DFT results

With r²SCAN + SOC, we obtain for YZrCo2Zn (Imm2) an anisotropy constant K of 0.20 MJ/m³ and a magnetic anisotropy energy (MAE) of 0.052 meV per magnetic atom. Calculations on CaHgCl2 (R-3m) with r²SCAN+rVV10 yield a Hg quadrupolar coupling magnitude of 16.0 MHz and a highest pure quadrupole resonance frequency of mercury of 8.01 MHz. Calculations on Y3Si5 on AlGaN2(0001) with r²SCAN with HSE06 band edges (remark: this method failed its lab check) yield an n-type Schottky barrier height of 0.79 eV. Calculations on ordered NaHg0.5Cd0.5F4 (P-1) with DFT-r2SCAN yield a Vzz at the Hg nucleus of -10.3 ×10²¹ V/m² and a (Vxx − Vyy)/Vzz at the Hg site of 0.71. With r²SCAN+rVV10, we obtain for Y4CAs (C2/c) a maximum ρλ over the transport axes of 107 ×10⁻¹⁶ Ω m². Calculations on interstitial Al in anatase TiO2 (I41/amd) with DD-RSH-CAM (remark: this method failed its lab check on such levels) yield a (3+/2+) charge transition level below the CBM of 0.28 eV. Calculations on electron carriers in BaAl4S7 (Pmn21) with r²SCAN + SOC yield a (S²σ/τ)_max at T = 300 K of 7.4 ×10¹⁰ W/(m K² s). Calculations on the point defect Mo_Te in CdMoTeO6 (cadmium telluromolybdate) (P-421m) (in the growth that favours it most) with r²SCAN+rVV10 with HSE06 band edges (remark: further charges may be stable) yield a formation energy in the +1 charge state with the Fermi level at the valence band maximum of -0.34 eV. With r²SCAN+U, we obtain for LiYMo3O8 (P3m1) an rms atomic displacement of lithium per Cartesian direction at 0 K of 0.076 angstrom, an rms atomic displacement of yttrium per Cartesian direction at 0 K of 0.038 angstrom, an rms atomic displacement of molybdenum per Cartesian direction at 0 K of 0.034 angstrom and an rms atomic displacement of oxygen per Cartesian direction at 0 K of 0.055 angstrom. Calculations on interstitial F in Sr2NF (Fd-3m) (in the growth that favours it most) with r²SCAN with HSE06 band edges (remark: further charges may be stable) yield a defect formation energy at mid-gap of 0.36 eV. Calculations on Ca2NbO4 (Pbam) with DFT-HSE06 yield a calculated bandgap energy of 1.9 eV. Calculations on Ca5Ge2Sb2 (Cmce) with r²SCAN+rVV10 yield a net magnetic moment μ of 0.0 μB/atom. Calculations on HfCo4As2 (P42/mnm) with r²SCAN + SOC yield a Co orbital moment for magnetization along [1 −1 0] of 0.073 Bohr magnetons. Calculations on Y2MnCo (R3m) with r²SCAN + SOC yield a μ_orb of Mn (spins ∥ c) of 0.011 Bohr magnetons, a μ_orb of Co (spins ∥ c) of 0.005 Bohr magnetons and an orbital moment μL of Mn for spins parallel to the a axis of 0.013 Bohr magnetons. With r²SCAN + SOC, we obtain for Hf2MoCo (Fm-3m) a Hf orbital moment for magnetization along [1 1 −1] of -0.011 Bohr magnetons and a Hf orbital moment for magnetization along [1 −1 0] of -0.005 Bohr magnetons. Calculations on the 193Ir Mössbauer parameters of Mg3IrPt2In3 (P-62m) with DFT-r2SCAN yield a quadrupole splitting (QS) at the Ir site of 3.12 mm/s, a Vzz at the Ir nucleus of 20.2 ×10²¹ V/m² and a (Vxx − Vyy)/Vzz at the Ir site of 0.00. With DFT-HSE06, we obtain for Pr at the In position in scandium indium selenide ScInSe$_{2}$ (R3m, no. 160) (remark: further charges may be stable; 4f levels left out) a (2+/0) charge transition level above the VBM of 0.11 eV and a (2+/0) charge transition level below the CBM of 0.29 eV. With HSE06 with a spin-orbit shift, we obtain for a PtSSe/bismuth tellurochloride heterobilayer a calculated bandgap of BiTeCl of 1.337 eV and a calculated bandgap of PtSSe of 2.111 eV. Calculations on the point defect Cr_Pd in BaPd(PO4)2 (C2/m) (in equilibrium with the phases into which the crystal would decompose) with r²SCAN with HSE06 band edges (remark: further charges may be stable) yield a defect formation energy at mid-gap of 0.04 eV. With HSE06 + SOC, we obtain for CaCuN (P42/mmc) a S_undoped(900 K) with DOS scattering of -785 μV/K. In experiments on MnAl2O4 (Fd-3m), the Néel temperature is 40 K (by polarised neutron diffraction, on a polycrystal). In experiments on MnAl2O4 (spinel, Fd-3m), the Curie-Weiss temperature is -143 K (6% Mn on B site, magnetic susceptibility). With DFT-r2SCAN, we obtain for MnAl2O4 (manganese aluminate) (Imma) an antiferromagnetic-to-paramagnetic transition temperature of 97 K, a T_MFA of 264 K, a θCW of -284 K, a magnon energy bandwidth of 29 meV, a spin-wave velocity vsw (maximum) of 13 km s⁻¹ and a velocity of the slowest spin waves of 2.7 km s⁻¹. Calculations on MnAlF5 (C2/c) with r²SCAN + SOC yield an anisotropy constant K of 0.016 MJ/m³ and a magnetic anisotropy energy (MAE) of 0.0084 meV per magnetic atom. With r²SCAN with HSE06 band edges, we obtain for F on O's site in α-NbO2 (I41/a) (site 16f at 0.12 0.02 0.75, in the growth that favours it most) (remark: further charges may be stable; The perfect crystal gains by a distortion that a defect or a carrier set off in another calculation, so it is probably unstable at 0 K, and these numbers are for the undistorted form) a defect formation energy at mid-gap of 0.12 eV. Calculations on BaCuCoF6 (C2) with r²SCAN+U shifted to the HSE06 gap yield a direct absorption onset at α = 10 μm⁻¹ of 3.82 eV.